orthorhombic SnSe (#62), nanosheet, 1L by RPBE+SOC => ionization potential 4.18 eV [measured: SnSe (orthorhombic (GeS-type, Pnma)): ionisation energy = 4.92 eV ((100) face, XPS secondary cut-off)]
rhombohedral GaAlAsSb (11-20) surface (#160), d_slab = 6.3 Å by DFT (PBE) => ionization potential 4.93 eV
rhombohedral Mg2Hg2S3Se (11-20) surface (#160), d_slab = 6.3 Å by DFT (PBE) => ionization potential 5.88 eV
hexagonal MoSeTe (#186), nanosheet, 3L by DFT-LDA (remark: doubtful) => ionization potential 5.75 eV
orthorhombic HInO2 (100) surface (#31), d_slab = 16.7 Å by HSE06@PBE => ionization potential 7.75 eV
monoclinic MoSSe (#8), nanosheet, 1L by rev-vdW-DF2 => ionization potential 5.79 eV
rhombohedral ordered Ga0.5Al0.5N (11-20) surface (#160), d_slab = 4.7 Å by DFT-LDA => ionization potential 5.58 eV
Bi2InSbTe3Se3, neutral Sb on the Bi site (next to 4 Se and 2 Te) in a sheet, periodic cell with 20 atoms by PBE+D3 => ionization potential 5.38 eV